| Formula | Space group | System | Theory | Remark | Result | observed |
|---|---|---|---|---|---|---|
| α-LiAlO₂ | - | [0001] axis strained uniaxially by -1.5% | rigid-ion Morse (force field) | - | cell volume per atom 7.9 A^3/atom | unstrained LiAlO2 (P41212): volume = 10.52 Å³/atom (diffraction) |
| Li5PS4Cl2 | Amm2 | -0.5% biaxial strain in the (001) plane | r2SCAN | - | unit-cell parameter a 7.128 Å; b 10.32 Å; c 5.965 Å; density ρ 2.005 g/cm3; average nearest-neighbor distance 2.216 Å; smallest first-neighbour distance of sulfur 2.048 Å | - |
| CdFeO₂ | P4/mmm, no. 123 | cell parameters taken from CaFeO₂ | PBEsol | - | magnetic moment per atom 0.75 Bohr magnetons per atom | - |
| Au3La | Fm-3m | on the lattice of Mg3La | vdW-DF-cx | without LO-TO splitting | highest Γ-point phonon frequency 94 cm^-1 | - |